When Mn2Fe3Co3 (space group #25) (uniaxial [100] strain of +2.4%) is calculated with r²SCAN, the net magnetic moment μ is 2.4 Bohr magnetons per atom.
When EuMg2Bi2 (space group #164) is calculated with DFT-LDA, the net magnetic moment μ is 1.4 Bohr magnetons per atom. In experiments on it, the saturation moment per atom is 1.36 μB (trigonal CaAl2Si2-type, single crystal, 2 K, SQUID magnetometry).
We ran r²SCAN on Fe2SbTe (space group #187) (uniaxial [0001] strain of +0.8%) and found that its net magnetic moment μ is 0.9 Bohr magnetons per atom.
When Fe3NiN (space group #221) (at 6 GPa) is calculated with GGA-PBE, the net magnetic moment μ is 1.3 Bohr magnetons per atom. As measured, Fe3NiN (Pm-3m) at ambient pressure has a saturation moment per atom of 1.43 μB (powder).
We ran r²SCAN on LuPrSn6 (space group #123) (-0.8% biaxial strain parallel to (001)) and found that its net magnetic moment μ is 0.3 Bohr magnetons per atom.
When MnFeTe2 (space group #164) (+0.5% biaxial strain parallel to (0001)) is calculated with GGA-PBEsol, the net magnetic moment μ is 1.2 Bohr magnetons per atom.
When BaCr2As2 (space group #139) is calculated with r²SCAN, the net magnetic moment μ is 0.0 Bohr magnetons per atom.
We ran GGA-PBEsol on Fe2CoNiB4 (space group #6) ([100]–[010] shear strain: +3.6%) and found that its net magnetic moment μ is 0.1 Bohr magnetons per atom.
We ran MS2 on α-manganese telluride (remark: not the ground state) and found that its net magnetic moment μ is 2.2 Bohr magnetons per atom.
We ran LAK on alpha-iron and found that its net magnetic moment μ is 2.7 Bohr magnetons per atom. Experimentally, it has a saturation moment per atom of 2.22 μB (from saturation magnetisation).
We ran r²SCAN on α-bismuth ferrite (at 7.5 GPa) and found that its net magnetic moment μ is 0.0 Bohr magnetons per atom. In experiments on BiFeO3 (perovskite), the saturation moment per atom is 0.01 μB (in a saturating field, 5 K, weak ferromagnetism of canted antiferromagnet, epitaxial film, SQUID magnetometry).
We ran r²SCAN on Li3Cr4O8 (space group #166) and found that its net magnetic moment μ is 0.7 Bohr magnetons per atom.
When SrY2CoO5 (space group #71) (AFM, alternating (110) planes) is calculated with HSE, the net magnetic moment μ is 0.0 Bohr magnetons per atom.
We ran r²SCAN on MnFe2Ge (space group #166) (+3% biaxial strain parallel to (0001)) and found that its net magnetic moment μ is 1.0 Bohr magnetons per atom. Measurements on unstrained MnFe2Ge (hexagonal DO19, P63/mmc) find a saturation moment per atom of 1.255 μB (5 K, vibrating sample magnetometry).
When chromium monocarbide (space group #187) (cell parameters taken from WC) is calculated with LDA (VWN), the net magnetic moment μ is 0.0 Bohr magnetons per atom.
When HfW2TiO8 (space group #10) is calculated with BLYP, the net magnetic moment μ is 0.0 Bohr magnetons per atom.
We ran GGA-PBEsol on VSnS4 (space group #65) (at 6 GPa) and found that its net magnetic moment μ is 0.2 Bohr magnetons per atom.
We ran GGA-PBEsol on CrSi4NbN6 (space group #164) and found that its net magnetic moment μ is 0.3 Bohr magnetons per atom.
When Ge2V2Te5 (space group #164) is calculated with DFT-LDA, the net magnetic moment μ is 0.5 Bohr magnetons per atom.
When Fe2CoPt (space group #38) (uniaxial [001] strain of +3%) is calculated with AM05, the net magnetic moment μ is 1.9 Bohr magnetons per atom.
We ran GGA-PBE on FeLa2BiO6 (space group #148) and found that its net magnetic moment μ is 0.5 Bohr magnetons per atom.
When TiReFeNi (space group P4mm) is calculated with TPSS, the net magnetic moment μ is 0.3 Bohr magnetons per atom.
We ran GGA-PBE on La3Ni2CuZn12 (space group P-62m) and found that its net magnetic moment μ is 0.0 Bohr magnetons per atom.
We ran GGA-PBE on Ni3CuSnP10 (space group #160) and found that its net magnetic moment μ is 0.0 Bohr magnetons per atom.
We ran r²SCAN on PbVAlO4 (space group Cmce) and found that its net magnetic moment μ is 0.0 Bohr magnetons per atom.
When L12 PdNi3 (space group #221) is calculated with GGA-PBE, the net magnetic moment μ is 0.6 Bohr magnetons per atom. Experimentally, Ni0.75Pd0.25 (alloy, Fm-3m) has a saturation moment per atom of 0.59 μB.
We ran GGA-PBEsol on IrCo2NiPt4 (space group #123) and found that its net magnetic moment μ is 0.5 Bohr magnetons per atom.
When CrZn3As2Cl2 (space group #35) is calculated with DFT-LDA, the net magnetic moment μ is 0.5 Bohr magnetons per atom.
When Hg4Cr2As3I3 (space group #6) (biaxially strained by +1.5% in the (100) plane, cell otherwise fixed) is calculated with DFT-LDA, the net magnetic moment μ is 0.7 Bohr magnetons per atom.
We ran GGA-PBE on Ruddlesden–Popper bilayer strontium ruthenate (space group #139) and found that its net magnetic moment μ is 0.3 Bohr magnetons per atom.
We ran GGA-PBEsol on InFe3O6 (space group #146) (+2% biaxial strain parallel to (0001)) and found that its net magnetic moment μ is 0.5 Bohr magnetons per atom.
We ran DFT-LDA on Pd2Ni3 (space group #71) (ferromagnetic) and found that its net magnetic moment μ is 0.5 Bohr magnetons per atom.